DFT results

[optB86b-vdW+SOC] Fe-Zn-Cd compound Fe9Zn2Cd (Cmmm) (remark: doubtful): density of states N(E) averaged over approximately E_F ± 0.4 eV = 1.056 states/eV per atom, maximum local spin moment = 1.762 μB, max. abs. orbital moment on a single atom = 0.062 μB
[PBEsol+DMFT] Ca-Y-Ir-Rh compound CaYIr2Rh2 (Imm2): maximum dynamically screened moment of a d shell in the paramagnetic state = 0.074 μB, largest instantaneous d-electron local moment = 1.203 μB, quasiparticle mass enhancement = 1.060
[PBEsol] potassium gadolinium telluride KGdTe2 (R-3m), +0.8% uniaxial strain parallel to [0001]: lattice constant a = 4.453 Å, c-axis lattice parameter = 24.46 Å, ρ_calc = 5.355 g/cm^3, average nearest-neighbor distance ⟨d_NN⟩ = 3.192 Å, d_min(Te–first shell) = 3.093 Å, longest Te–neighbour distance in the first coordination sphere = 3.488 Å [experiment: unstrained KGdTe2 (R-3m): a = 4.497, c = 24.433 Å (diffraction)]
[AM05] Ir-Pt-Ni compound Ir2PtNi (I-4m2), +0.75% equibiaxial strain in (001): volume per atom = 13.4 Å³ per atom
[LDA] Fe-Ni-Ag compound Fe2Ni3Ag (P4/mmm) (remark: doubtful: it includes the strain energy of another functional's geometry): E_form = 0.10 eV per atom
[MACE-MPA-0 (machine-learned potential)] sodium silver oxide NaAgO (Cmme): E_form = -0.86 eV per atom
[r2SCAN] BaHfAu2Ga2 (P-6m2): out-of-plane (c-axis) ρλ product = 32.35 10⁻¹⁶ Ω m²
[PBEsol] MgSc2CAs (P4/mmm) (remark: without LO-TO splitting): top zone-centre optical mode = 688 cm-1
[DD-PBE0] Al5P2AsN2 (I-4m2), at 6 GPa: calculated bandgap energy = 1.88 eV
[r2SCAN] Mg2Hg2STe3 (Pmm2): electron effective mass m* = 0.11 mₑ
[r2SCAN] Au2HPS4 (P1), in the unit cell of Ag2HPS4 (remark: without LO-TO splitting): top zone-centre optical mode = 2429 cm-1
[HSEsol] diamond (carbon), +3% biaxial strain parallel to (110), zero out-of-plane strain: calculated bandgap energy = 4.87 eV [experiment: unstrained C (diamond, Fd-3m): band gap = 5.47 eV (300 K)]
[r2SCAN] K2TlAsCl6 (R3), +1.6% biaxial strain in the (11-20) plane: volume per atom = 31.9 Å³ per atom
[LDA] In3Al2SbTe6 (C2/m): volume per atom = 28.0 Å³ per atom
[LDA] In2AlP3 (Cm): density of states N(E) averaged over approximately E_F ± 0.2 eV = 0.354 states/eV per atom
[PBEsol] Mg-Ti-Zr compound MgTi2Zr (P4mm): in-plane ρ_0 × λ (⊥ c) = 17.89 10⁻¹⁶ Ω m², out-of-plane (c-axis) ρλ product = 18.03 10⁻¹⁶ Ω m², Poisson's ratio from the Hill-averaged bulk and shear moduli = 0.282, aggregate compressional wave velocity V_P = 5.493 km/s, polycrystalline shear wave velocity = 3.026 km/s, Debye temperature from elastic wave velocities = 374.1 K